Computed values

- Ge3N4 (space group I-43d), C substituting for N, 1 in 16: DFT-PBE substitution energy 2.05 eV
- Mg2LaTaO6 (space group R-3): MACE-MPA-0+D3(BJ) (machine-learned potential) bulk modulus 151 GPa
- PbHgTe2 (space group R3m), sheet, 2 layers: PBE+D3(BJ) mean electron effective mass 0.06 electron masses
- AuAlTe2 (space group P3m1), (11-20) surface, 8.8 Å film: DFT (LDA) ionization potential 5.22 eV
- Sb$_{2}$Te$_{3}$ (antimony tritelluride) (space group Pnma), atomically thin sheet, 2 layers thick: MS2 electron affinity 4.13 eV
- OsSbSe (space group P2$_{1}$/c): DFT-PBEsol calculated band gap 1.15 eV
- SnGe$_{2}$Si$_{3}$N$_{8}$ (space group Pm), neutral Si-site vacancy (site 1 of 3), supercell size: 28 atoms: DFT-PBE mean outward shift of the defect site's first shell of neighbours -0.373 Å, largest shift of a host atom 1.644 Å
- MgZn2O3 (space group Pmm2), Ag substituting for Zn (site 3 of 3), 6.25% Ag: DFT-PBEsol net spin moment of the cell 1 μB, largest spin moment on one atom 0.267 μB
- AlTaO$_{4}$ (aluminum orthotantalate) (space group C2/m), (100) face, 17.4-Å-thick slab: DFT-PBEsol ionization potential 7.62 eV
- rutile-type ruthenium oxide, substitutional Bi impurity at the Ru site, x_Bi = 25%: DFT-r2SCAN density of states within about 0.4 eV of the Fermi level 0.610 states/eV per atom
- Al$_{4}$TaNb$_{3}$O$_{16}$ (space group Immm): DFT-PBEsol volume 10.3 Å³ per atom
- InGaS3 (space group Cm): HSE06@PBE calculated smallest direct gap 1.630 eV [observed: InGaS3 (P61): band gap 2.73 eV (imaging spectroscopic ellipsometry)]
- WMoC (space group Pna2$_{1}$): DFT-r2SCAN (remark: doubtful: it includes the strain energy of another functional's geometry) formation energy -0.13 eV per atom
- Sb$_{2}$Se$_{2}$Te (space group R3m): PBE+D3 calculated band gap 0.35 eV
- Ga$_{2}$AlPAs$_{2}$ (space group I$\bar{4}$m2): PET-OMat-S (machine-learned potential) bulk modulus 66 GPa
- GaP (gallium monophosphide) (space group R$\bar{3}$m), neutral Ga antisite on the P site, P-rich chemical potentials, 28 atoms per supercell, biaxial ε$_{∥}$ = +0.75% in (0001): DFT-PBE formation energy 2.40 eV
- PAsO$_{4}$ (space group Pnma): SevenNet-l3i5+D3(BJ) (machine-learned potential) volume 12.6 Å³ per atom [observed: volume 12.71 Å³/atom (diffraction)]
- galena (lead sulphide) (space group Fm$\bar{3}$m), (001) face, 15.0-Å-thick slab: SCAN ionization potential 4.62 eV [observed: PbS (Fm-3m): ionisation energy 5 eV (photoemission threshold)]
- BaFe2As2, (101) film, about 8 Å thick: DFT (LDA) (remark: doubtful: the cells may be in different spin or electronic states, so their differences needn't come from the stated change) work function 3.41 eV
- Ni$_{3}$In$_{2}$Bi$_{2}$(001) surface (space group C2/m), 5.1-Å-thick slab: DFT-r2SCAN density of states within about 0.2 eV of the Fermi level 0.711 states/eV per atom
- Li$_{3}$PSe$_{4}$ (lithium tetraselenophosphate) (space group I$\bar{4}$2m): DFT (LDA) bulk modulus 32 GPa
- LiGaS2 (space group Pna21): HSE06@PBE calculated widest gap near the Fermi level 4.176 eV, calculated gap between filled and empty levels 4.176 eV [observed: band gap 4.15 eV (orthorhombic Pna21, single crystal, optical absorption)]
- Li2NbBiO6 (space group R-3): HSE06@PBE calculated band gap 2.68 eV
- ordered Sc$_{0.6}$In$_{0.4}$N(100) surface (space group C2/m), 13.8-Å-thick slab: DFT-PBE (remark: doubtful: it includes the strain energy of another functional's geometry) surface energy 2.19 J/m²